Formula  Symmetry  System  Theory  Calculated smallest valence-to-conduction band separation at the same k-point [eV]  observed
demicheleite-(Br) (bismuth sulfobromide)  -  geometry from r2SCAN plus rVV10 nonlocal correlation  an optimally tuned hybrid with spin-orbit coupling  2.27  BiSBr (Pnma): smallest direct gap = 2.03 eV (film, photothermal deflection spectroscopy)
manganese tantalum oxide (Mn₃Ta₂O₈)  I4₁/a  -  r2SCAN0  5.09  -
wurtz-stannite AgCd₂GaS₄  -  -  RPBE  1.10  band gap = 2.15 eV (300 K)
rock-salt barium selenide  Fm-3m  -  r2SCANh  3.14  smallest direct gap = 3.66 eV (NaCl structure, 2 K, at X)